C10H4Cl2N4S4 [P21/c] by LDA (remark: doubtful: it includes the strain energy of another functional's geometry) -> energy of formation 0.01 eV per atom
Ga$_2$Te$_5$ (digallium pentatelluride) [No. 36] by GW (G0W0 from r2SCAN) -> computed smallest direct gap 1.518 eV [experiment: Ga2Te5 (I4/m): smallest direct gap = 1.36 eV (film, optical absorption corrected for scattering)]
Nb$_5$Cr [No. 65] by optB88-vdW -> volume 17.0 Å³ per atom
InGaS$_3$ [No. 194] by r2SCAN -> lattice constant a 3.966 Å, lattice constant c 15.53 Å, density 4.406 g/cm³, mean distance to the nearest neighbour 2.457 Å
Mg$_3$Y$_2$LuN$_3$O$_3$ [No. 12], on the lattice of Mg3LuSc2N3O3 by r2SCAN+D3(BJ) -> hole mass (harmonic mean over directions) 0.289 m_e
V$_8$Ta [No. 139], -0.75% biaxial strain in the (001) plane by MACE-MPA-0 (machine-learned potential) -> volume 13.8 Å³ per atom
B$_2$AsP [No. 115] by r2SCAN -> mean electron mass 0.33 electron masses
ZrSeTe [P-1] by r2SCAN+D3(BJ) (remark: doubtful: it includes the strain energy of another functional's geometry) -> energy of formation -1.32 eV per atom
CaZrN2 [R-3m], P2/m order with 50% unlike pairs by RPA@r2SCAN -> energy relative to the R-3m order 0.028 meV/atom
ordered NbS$_{1.5}$Te$_{0.5}$, 2D sheet by LDA (remark: doubtful) -> work function 5.93 eV
SO$_2$ (sulfurous anhydride) [No. 41], at 2 GPa by GW (G0W0 from r2SCAN) -> computed band gap 6.03 eV
Na$_2$LiWO$_3$Cl$_3$ [No. 146] by r2SCAN -> mean electron mass 3.34 electron masses